Computed values

crystal & symmetry & case & observed & functional & remark & result \\
\hline
CeS & Fm-3m & - & a = 5.78 Å (NaCl type) & optB86b-vdW & - & length of lattice vector a 5.655 Å \\
CdI2-type manganese iodide & - & - & a = 4.16, c = 6.82 Å (CdI2 type) & RPBE & - & length of lattice vector a 4.241 Å; cell length c 8.663 Å \\
Heusler GeLiPd2 & Fm-3m & - & a = 6.008 Å (Heusler L21, 300 K, powder XRD) & hybrid DFT (HSE06) & - & length of lattice vector a 6.018 Å \\
Tl3VS4 & I-43m & - & a = 7.497 Å (cubic) & BEEF-vdW & - & length of lattice vector a 7.781 Å \\
I4STl6 & P4/mnc & on the r2SCAN+rVV10 structure & band gap = 2.04 eV (direct) & CAM-B3LYP & - & calculated E_gap 4.41 eV \\
alpha-calcium silicon nitride & - & - & a = 5.123, b = 10.207, c = 14.823 Å (150 K, X-ray diffraction, on the paper's own axes) & PBE0 & - & length of lattice vector a 5.125 Å; b-axis lattice constant 10.198 Å; cell length c 14.757 Å \\
Cd6Yb & I23 & - & - & DFT-PBE & - & ΔE_f -0.19 eV atom⁻¹ \\
antifluorite beryllium carbide & - & - & volume = 6.77 Å³/atom (diffraction) & vdW-DF-cx & - & cell volume per atom 6.8 A^3/atom \\
Nb3Ir & Pm-3n & - & a = 5.131 Å (A15, 298 K) & LAK & - & length of lattice vector a 5.207 Å \\
CePt2 & Fd-3m & - & - & DFT-PBE & in its own antiferromagnetic order & total magnetic moment per atom 0.00 μB per atom \\
löllingite-type ruthenium diarsenide & - & on the r2SCAN structure & band gap = 0.69 eV (powder, temperature-dependent resistivity) & LC-ωPBE & - & calculated E_gap 5.11 eV \\
B2 zirconium cobalt & - & - & a = 3.196 Å (X-ray diffraction) & RPBE & - & length of lattice vector a 3.224 Å \\
EuGeKS4 & P21 & - & - & optB88-vdW & - & total magnetic moment per atom 0.86 μB per atom \\
weissbergite (thallium antimony sulfide) & P-1 & - & - & DFT-PBEsol & - & ΔE_f -0.33 eV atom⁻¹ \\
cubic europium(II) fluoride & - & - & - & hybrid DFT (HSE06) & - & spin magnetic moment of Eu 6.82 μB \\
wurtzite-stannite copper cadmium germanium sulfide & Pmn21 & - & band gap = 2.0 eV (wurtz-stannite, 300 K, average or recommended value) & r²SCAN+rVV10 & - & calculated minimum direct band gap 0.83 eV \\